First-principles data

Q: What does r²SCAN+D3(BJ) give for Ca<sub>2</sub>SCl<sub>2</sub> (R-3m, no. 166)?
A: The lattice parameter a is 4.043 angstrom and the cell length c is 27.09 angstrom.

Q: What does DFT-HSE06 give for the point defect Pb<sub>Sr</sub> (10-fold site) in palmierite-type strontium orthovanadate (site fraction 1/6)?
A: The lattice parameter a is 5.649 angstrom, the cell length c is 20.04 angstrom, the average distance from the dopant site to its 10 nearest neighbors is 2.768 angstrom and the lattice volume change on a per-atom basis is 0.616 %.

Q: What does DFT-r2SCAN give for La2Ni2SbP (P-6m2)?
A: The lattice parameter a is 4.212 angstrom and the cell length c is 8.421 angstrom.

Q: What does DFT-HSE06 give for ScAgSe<sub>2</sub> (P2<sub>1</sub>2<sub>1</sub>2<sub>1</sub>, no. 19)?
A: The lattice parameter a is 3.998 angstrom, the b is 6.804 angstrom, the cell length c is 13.19 angstrom, the D<sub>calc</sub> is 5.752 g cm⁻³, the average nearest-neighbor distance is 2.702 angstrom and the smallest interatomic separation is 2.697 angstrom.
In the lab, it shows a density of 5.33 g/cm³ (orthorhombic, AgErSe2 type, X-ray density).

Task: estimate the DFT-r2SCAN result for the point defect Se<sub>Te</sub> in Nb<sub>5</sub>Te<sub>4</sub> (I4/m, no. 87) (site fraction 1/12).
Answer: lattice parameter a 10.33 angstrom, cell length c 3.698 angstrom, average distance from the dopant site to its 6 nearest neighbors 2.725 angstrom and lattice volume change on a per-atom basis -1.252 %

Q: What does DFT-r2SCAN give for the point defect Ir<sub>Ti</sub> (next to 9 Pd and 5 Ti) in Ti<sub>3</sub>Pd<sub>5</sub> (P4/mmm, no. 123) (site fraction 1/12)?
A: The lattice parameter a is 3.242 angstrom, the cell length c is 11.65 angstrom, the average distance from the dopant site to its 14 nearest neighbors is 2.927 angstrom and the lattice volume change on a per-atom basis is -0.608 %.

Q: What does DFT-HSE06 give for SrCu2O4 (I41/a)?
A: The lattice parameter a is 5.968 angstrom and the cell length c is 9.406 angstrom.

Task: estimate the DFT-r2SCAN result for Au substituting for Pt in Mg2PtPd (Cmmm) (1 in 8).
Answer: lattice parameter a 6.053 angstrom, b 6.886 angstrom, cell length c 3.003 angstrom, average distance from the dopant site to its 12 nearest neighbors 2.857 angstrom and lattice volume change on a per-atom basis 0.784 %

Task: estimate the DFT-r2SCAN result for RhAg<sub>2</sub>Zn<sub>3</sub> (P4/mmm, no. 123).
Answer: lattice parameter a 2.983 angstrom, cell length c 9.980 angstrom, D<sub>calc</sub> 9.624 g cm⁻³, average nearest-neighbor distance 2.657 angstrom and average distance d<sub>avg</sub> from Ag to the 14 nearest atoms 2.908 angstrom

Task: estimate the DFT-r2SCAN result for the point defect Au<sub>Cu</sub> in TaCo<sub>4</sub>Cu (F-43m, no. 216) (site fraction 1/4).
Answer: lattice parameter a 6.649 angstrom, average distance from the dopant site to its 16 nearest neighbors 2.816 angstrom and lattice volume change on a per-atom basis 1.502 %

Task: estimate the DFT-r2SCAN result for the point defect Cl<sub>F</sub> (7-fold site) in SrAg<sub>6</sub>F<sub>8</sub> (R-3, no. 148) (site fraction 1/24).
Answer: lattice parameter a 9.461 angstrom, cell length c 9.282 angstrom, average distance from the dopant site to its 7 nearest neighbors 2.796 angstrom and lattice volume change on a per-atom basis 2.329 %

Q: What does DFT-r2SCAN give for the point defect Ge<sub>Si</sub> in wurtz-stannite Cu<sub>2</sub>FeSiS<sub>4</sub> (site fraction 1/4)?
A: The lattice parameter a is 7.410 angstrom, the b is 6.361 angstrom, the cell length c is 6.120 angstrom, the average distance from the dopant site to its 4 nearest neighbors is 2.249 angstrom and the lattice volume change on a per-atom basis is 0.819 %.

Task: estimate the DFT-r2SCAN result for Zr<sub>2</sub>AuAl<sub>2</sub> (P4/mbm, no. 127).
Answer: lattice parameter a 6.593 angstrom and cell length c 4.323 angstrom

Q: What does DFT-r2SCAN give for Li substituting for Ge (site 2 of 2) in 4H-Ge (P63/mmc) (3.12% Li)?
A: The lattice parameter a is 3.995 angstrom, the cell length c is 13.23 angstrom and the lattice volume change on a per-atom basis is 0.211 %.

Task: estimate the DFT-HSE06 result for the point defect Sn<sub>Si</sub> in β-yttrium disilicate (site fraction 1/6).
Answer: lattice parameter a 6.853 angstrom, b 9.085 angstrom, cell length c 4.866 angstrom, average distance from the dopant site to its 4 nearest neighbors 1.919 angstrom and lattice volume change on a per-atom basis 3.580 %

Q: What does DFT-r2SCAN give for Ag2CrGaF8 (Cmmm)?
A: The lattice parameter a is 7.410 angstrom, the b is 7.563 angstrom and the cell length c is 6.035 angstrom.

Q: What does DFT-r2SCAN give for Bi substituting for Cd (site 2 of 3) in CdO (R3m) (1 in 21)?
A: The lattice parameter a is 3.635 angstrom, the cell length c is 25.96 angstrom, the average distance from the dopant site to its 4 nearest neighbors is 2.230 angstrom and the lattice volume change on a per-atom basis is 1.262 %.

Task: estimate the DFT-r2SCAN result for Ba<sub>2</sub>AuIn<sub>4</sub>Ge<sub>3</sub> (P-4m2, no. 115).
Answer: lattice parameter a 4.972 angstrom and cell length c 10.90 angstrom

Task: estimate the DFT-r2SCAN result for CsLiTeCl<sub>6</sub> (P312, no. 149).
Answer: lattice parameter a 6.655 angstrom and cell length c 7.885 angstrom

Task: estimate the DFT-r2SCAN result for a P atom occupying a Se lattice site (P_Se) in BeAg2GeSe4 (I-4) (1 of 16 replaced).
Answer: lattice parameter a 5.911 angstrom, cell length c 10.42 angstrom, average distance from the dopant site to its 4 nearest neighbors 2.311 angstrom and lattice volume change on a per-atom basis -1.081 %

Q: What does DFT-HSE06 give for the point defect N<sub>O</sub> (site 1 of 3) in tungsten trioxide (Pbcm, no. 57) (site fraction 1/24)?
A: The lattice parameter a is 3.889 angstrom, the b is 7.686 angstrom, the cell length c is 7.461 angstrom, the average distance from the dopant site to its 2 nearest neighbors is 1.935 angstrom and the lattice volume change on a per-atom basis is 0.430 %.

Q: What does DFT-HSE06 give for the point defect I<sub>Se</sub> (site 1 of 3) in ordered RbSbS<sub>0.5</sub>Se<sub>1.5</sub> (P1, no. 1) (site fraction 1/12)?
A: The lattice parameter a is 6.937 angstrom, the b is 7.007 angstrom, the cell length c is 7.182 angstrom, the average distance from the dopant site to its 2 nearest neighbors is 3.444 angstrom and the lattice volume change on a per-atom basis is 1.856 %.

Q: What does DFT-r2SCAN give for the point defect Fe<sub>Rh</sub> (13-fold site) in Mg<sub>5</sub>Rh<sub>6</sub>P (C2/m, no. 12) (site fraction 1/12)?
A: The lattice parameter a is 7.554 angstrom, the b is 12.87 angstrom, the cell length c is 4.336 angstrom, the average distance from the dopant site to its 13 nearest neighbors is 2.794 angstrom and the lattice volume change on a per-atom basis is 1.452 %.

Task: estimate the DFT-r2SCAN result for the point defect Mg<sub>In</sub> (10-fold site) in RhIn<sub>5</sub> (I4/mcm, no. 140) (site fraction 1/20).
Answer: lattice parameter a 7.045 angstrom, cell length c 10.79 angstrom, average distance from the dopant site to its 2 nearest neighbors 2.710 angstrom and lattice volume change on a per-atom basis -0.943 %

Task: estimate the DFT-HSE06 result for the point defect Bi<sub>P</sub> in gallium phosphide (dopant: Bi, 6.25%).
Answer: lattice parameter a 5.515 angstrom, average distance from the dopant site to its 4 nearest neighbors 2.620 angstrom and lattice volume change on a per-atom basis 2.799 %

Q: What does DFT-r2SCAN give for MgCu2SbS4 (I-42m)?
A: The lattice parameter a is 5.576 angstrom and the cell length c is 10.96 angstrom.

Task: estimate the DFT-r2SCAN result for ScPtPdIn (F-43m, no. 216).
Answer: lattice parameter a 6.535 angstrom, D<sub>calc</sub> 10.98 g cm⁻³, average nearest-neighbor distance 2.830 angstrom and smallest interatomic separation 2.830 angstrom

Q: What does DFT-HSE06 give for Ga<sub>2</sub>SiTe (I-42d, no. 122)?
A: The lattice parameter a is 5.916 angstrom, the cell length c is 11.85 angstrom, the D<sub>calc</sub> is 4.727 g cm⁻³, the average nearest-neighbor distance is 2.490 angstrom and the average distance d<sub>avg</sub> from Te to the 4 nearest atoms is 2.743 angstrom.

Q: What does DFT-r2SCAN give for orthorhombic lanthanum ferrite?
A: The lattice parameter a is 5.605 angstrom, the b is 7.882 angstrom and the cell length c is 5.565 angstrom.
In experiments on it, a = 5.556, b = 5.565, c = 7.862 Å (orthorhombic perovskite, powder, 300 K, Pbnm setting, on the paper's own axes).

Task: estimate the DFT-r2SCAN result for Ti<sub>4</sub>C<sub>3</sub>O (Cmmm, no. 65).
Answer: lattice parameter a 6.121 angstrom, b 8.618 angstrom and cell length c 3.039 angstrom

Q: What does DFT-PBEsol give for the point defect F<sub>O</sub> (site 1 of 3) in YIrO<sub>5</sub> (C2/c, no. 15) (site fraction 1/20)?
A: The lattice parameter a is 8.883 angstrom, the b is 6.468 angstrom, the cell length c is 7.403 angstrom, the average distance from the dopant site to its 2 nearest neighbors is 2.098 angstrom and the lattice volume change on a per-atom basis is 0.990 %.

Task: estimate the DFT-r2SCAN result for ordered Cd<sub>0.25</sub>Hg<sub>0.25</sub>Zn<sub>0.5</sub>Te (Cm, no. 8).
Answer: lattice parameter a 16.59 angstrom, b 4.461 angstrom and cell length c 7.766 angstrom